Calculated properties

crystal & space group & functional & cell volume per atom [A^3/atom] & lab value \\
\hline
tetragonal In3As2Sb & No. 119 & DFT (r2SCAN) & 30.7 & - \\
tetragonal ZrSiSe & No. 129 & MACE-MPA-0 (machine-learned potential) & 18.6 & volume = 18.30 Å³/atom (diffraction) \\
Bi4Sb4S6Te5Se & Pm & r2SCAN+D3(BJ) & 28.8 & - \\
orthorhombic Ti2N2O & No. 36 & MACE-MPA-0 (machine-learned potential) & 16.9 & - \\
BSb & F-43m & PET-OMAD-S+D3(BJ) (machine-learned potential) & 17.3 & - \\
rock salt LiF & - & SevenNet-0+D3(BJ) (machine-learned potential) & 8.0 & volume = 8.17 Å³/atom (diffraction) \\
As2Se3 & P21/c & PET-OMat-S+D3(BJ) (machine-learned potential) & 24.4 & volume = 25.93 Å³/atom (diffraction) \\
monoclinic ordered InAs0.6Sb0.4 & No. 8 & PET-MAD-S 1.6 (machine-learned potential) & 30.9 & - \\
monoclinic MnFe2Co2 & No. 12 & MEAM (force field) & 11.5 & - \\
hexagonal Y3Ni2PdAl3 & No. 174 & DFT (PBE) & 18.9 & - \\
orthorhombic NiCuAg & No. 63 & DFT (PBE) & 13.6 & - \\
B1 ZnO & - & DFT (r2SCAN) & 9.8 & ZnO (P63mc): volume = 11.90 Å³/atom (293 K, diffraction) \\